Calculated properties

We ran AM05 on the (101) surface of Mo-Pt-Cu compound MoPt5Cu4 in P4/mmm, no. 123 (d_slab = 8.2 Å) (remark: doubtful: it includes the strain energy of another functional's geometry) and found that its surface energy is 2.50 J/m².

When Ca2IrO4 in Cmmm is calculated with HSE, the computed band gap is 0.00 eV.

When a thin film exposing the (100) face of Au-Ag-In compound Au4Ag5In (slab thickness of about 7 Å, indexed in the ordered cell, Ag atoms nearest the surface replaced with Cu) is calculated with vdW-DF-C09, the work function is 4.61 eV.

When strontium titanium niobium oxide (SrTi2Nb2O6) in P4/mmm, no. 123 is calculated with r²SCAN, the lattice constant a is 4.078 Å and the lattice constant c is 8.075 Å.

We ran r²SCAN on the (100) surface of Ba-Pd-In-Al compound BaPd2InAl in P4/nmm, no. 129 (d_slab = 4.6 Å) (remark: doubtful) and found that its density of states within about 0.2 eV of the Fermi level is 0.510 states/eV per atom.

We ran r²SCAN on francium cobalt bromide (FrCoBr3) in P6_3/mmc, no. 194 and found that its computed widest gap near the Fermi level is 0.790 eV and its computed gap between filled and empty levels is 0.790 eV.

When the (010) surface of ordered Sr0.5Ca0.5Ga in Amm2, no. 38 (d_slab = 8.5 Å) is calculated with HSE, the computed band gap is 0.00 eV.

When a 2D sheet of ordered In0.25Ga0.75Te0.25Se0.75 in Cm, no. 8 (2 ML) is calculated with rVV10 (remark: doubtful), the electron affinity is 4.93 eV.

When the (001) surface of sodium silver chloride (Na2AgCl3) in Immm, no. 71 (d_slab = 11.7 Å) is calculated with HSEsol, the ionization energy is 6.12 eV.

When the (101) surface of Co-Au-Sn compound CoAuSn4 in P4/mmm, no. 123 (d_slab = 3.7 Å) is calculated with r2SCAN+rVV10, the surface energy is 0.75 J/m².

We ran PBE0 on a neutral P vacancy defect (next to 3 Al and 1 Ga) in ordered Ga0.5Al0.5P in P3m1, no. 156 (supercell size: 36 atoms) and found that its net spin moment of the cell is 1 μB and its largest spin moment on one atom is 0.199 μB.

When the (11-20) surface of Pt-Au compound PtAu3 in P-6m2, no. 187 (d_slab = 5.6 Å) is calculated with r²SCAN, the work function is 5.06 eV.

When a (110) film of Pd2AgSb (about 9 Å thick (on the ordered crystal's own axes)) is calculated with r²SCAN, the work function is 4.56 eV.

When the (010) surface of Sr-Pt-Zn compound SrPtZn in Pnma, no. 62 (d_slab = 6.7 Å) is calculated with HSE03+SOC, the work function is 3.19 eV.

We ran GGA-PBEsol on Rh4Co4Hg4AlGa3 in P-43m and found that its density of states within about 0.4 eV of the Fermi level is 0.884 states/eV per atom, its spin polarisation near the Fermi level is -18.33 %, its largest spin moment on one atom is 0.241 μB and its energy of mixing from RhCoHgAl and RhCoHgGa in the F-43m structure is -1.034 meV/atom.

We ran r2SCAN+rVV10 on Ta substituting for Zr in ZrHg in P4/mmm (1 in 16) and found that its substitution energy is 1.22 eV.

We ran vdW-DF2 on Ge substituting for Bi (8-fold site) in MgLa3Bi5 in P63/mcm (1 in 20) and found that its density of states within about 0.4 eV of the Fermi level is 0.643 states/eV per atom.

When trirutile WV2O6 is calculated with r²SCAN, the density of states within about 0.4 eV of the Fermi level is 0.365 states/eV per atom, the spin polarisation near the Fermi level is 93.93 % and the largest spin moment on one atom is 1.694 μB. Experimentally, WV2O6 (P42/mnm) has an ordered moment of 0.9 μB (for V, neutron powder diffraction).

We ran RS-DDH on vanadium replacing Sn in barium lanthanum tin oxide (BaLa2SnO6) in P2_1/c, no. 14 (site fraction 1/4) and found that its computed widest gap near the Fermi level is 3.924 eV, its computed gap between filled and empty levels is 3.924 eV, its net spin moment of the cell is 1 μB and its largest spin moment on one atom is 0.855 μB.

When the (110) surface of titanium palladium gallium antimonide (Ti2Pd2GaSb) in I-42d, no. 122 (d_slab = 8.5 Å) is calculated with GGA-PBEsol, the mean distance to the nearest neighbour is 2.522 Å, the distance between the film's outermost nuclei is 6.883 Å and the shortest distance between two atoms is 2.471 Å.

We ran r2SCAN+D4 on Rb replacing Cs (19-fold site) in hexagonal elpasolite Cs2NaGaF6 (site fraction 1/8) and found that its computed widest gap near the Fermi level is 7.290 eV and its computed gap between filled and empty levels is 7.290 eV.

When the (001) surface of PtPS in P2_13, no. 198 (d_slab = 5.8 Å) is calculated with r²SCAN, the mean distance to the nearest neighbour is 2.204 Å, the distance between the film's outermost nuclei is 3.941 Å and the shortest distance between two atoms is 2.139 Å.

We ran OFR2 on neutral interstitial Ar in Sr-Pd-Zn compound Sr4Pd5Zn3 in P-6m2, no. 187 (36-atom host supercell, chemical potentials taken from the elemental phases) (remark: doubtful: it includes the strain energy of another functional's geometry) and found that its formation energy is 2.69 eV.

We ran r²SCAN on As substituting for N in Ba2PdCuN in P4/mmm (1 in 6) and found that its density of states within about 0.4 eV of the Fermi level is 0.245 states/eV per atom.

When ScCo4Au in F-43m is calculated with r²SCAN, the density of states within about 0.4 eV of the Fermi level is 0.974 states/eV per atom, the spin polarisation near the Fermi level is -64.80 % and the largest spin moment on one atom is 1.791 μB.

When Zn substituting for Co in CsCl-type CoSi in Pm-3m (1 in 16) is calculated with r²SCAN, the lattice constant a is 2.777 Å, the mean distance from the doped site to its 8 nearest neighbours is 2.477 Å and the change in volume per atom is 1.466 %.

When Se replacing N in manganese(II) nitride in I4/mmm, no. 139 (site fraction 1/16) is calculated with GGA-PBEsol, the lattice constant a is 2.827 Å, the lattice constant c is 12.11 Å, the mean distance from the doped site to its 6 nearest neighbours is 2.324 Å and the change in volume per atom is 5.555 %.

We ran DFT-LDA on W2TiSiC4 in P3m1, no. 156 and found that its density of states within about 0.2 eV of the Fermi level is 0.480 states/eV per atom.

We ran r2SCAN+rVV10 on the neutral Mn self-interstitial in lanthanum zinc manganese germanide (La2Zn3MnGe4) in P-4m2, no. 115 (supercell size: 30 atoms) and found that its density of states within about 0.4 eV of the Fermi level is 0.347 states/eV per atom, its spin polarisation near the Fermi level is -29.80 %, its net spin moment of the cell is 13.66 μB and its largest spin moment on one atom is 3.939 μB.

When PbCd3Se2Te2 in Amm2, no. 38 is calculated with MS-PBEl (remark: doubtful: it includes the strain energy of another functional's geometry), the formation energy is -0.43 eV per atom.

When strontium gold phosphide (SrAuP) in P6_3/mmc, no. 194 is calculated with HSE, the computed band gap is 0.00 eV.

When Nb replacing Al in copper aluminate in Fd-3m, no. 227 (site fraction 1/8) is calculated with r²SCAN, the substitution energy is 0.05 eV.